First-principles data

MgGa2GeN4 (Pmm2), In substituting for Ge, under +2% of biaxial strain in the (001) plane (on the ordered crystal's own axes), 1 in 4
functional: GGA-PBEsol
ΔE_sub: 2.1 eV

SrPbHfTiO6 (Pmmm)
functional: SevenNet-0+D3(BJ) (machine-learned potential)
remark: doubtful: the cell and its end members may not have kept one structure
ΔH_mix relative to Sr2HfTiO6 (P4/mmm) and Pb2HfTiO6 (P4/mmm): -2.961 meV per atom

NaKH2 (P4/mmm, tetragonal)
functional: MS2
remark: doubtful: it includes the strain energy of another functional's geometry
ΔH_mix relative to NaH (Fm-3m) and KH (Fm-3m): 61.10 meV per atom

(110) sphalerite-type cadmium(II) telluride surface, 7.0 Å thick film
functional: PBE0@PBE
ionization potential (IP): 6.1 eV
experimental value: ionisation energy = 5.78 eV ((110) face)

Nb2SrBaO6 (Fm-3m, cubic), K at the Sr position (K_Sr), 1/4 substitution
functional: PET-OMat-S (machine-learned potential)
ΔE_sub: 0.9 eV

(010) AlSc3N4 surface (P21/m, monoclinic), 6.2 Å thick film
functional: PET-MAD-S 1.6 (machine-learned potential)
specific surface energy: 2.7 J m-2

(110) chalcopyrite copper gallium selenide surface, 10.1 Å thick film
functional: GGA-PBE
ionization potential (IP): 5.2 eV

zinc tin trioxide (R32, rhombohedral), Bi at the Sn position (Bi_Sn), 1/8 substitution
functional: LDA
remark: doubtful
total spin magnetic moment of the cell: 0.926 Bohr magnetons

Ga3InSb4 (P-43m, cubic)
functional: PET-MAD-S 1.6 (machine-learned potential)
bulk modulus B0: 46 GPa

W3TaSi8 (Fmmm, orthorhombic), Ga at the Si position (Ga_Si) (next to 5 Si and 5 W), 1/16 substitution
functional: WC
DOS within ~0.4 eV of EF: 0.256 states/eV per atom

C2/c iron(II) metasilicate clinopyroxene
functional: GGA-PBE
largest local spin magnetic moment μ_spin: 3.370 Bohr magnetons

Cd3TeO6 (P21/c), N substituting for O (site 2 of 3), 4.17% N
functional: GGA-PBEsol
lattice constant a: 5.524 Å
unit-cell parameter b: 5.669 Å
unit-cell edge length c: 9.780 Å
⟨dNN⟩ at the dopant site: 2.010 Å
lattice volume change on a per-atom basis: 0.333 %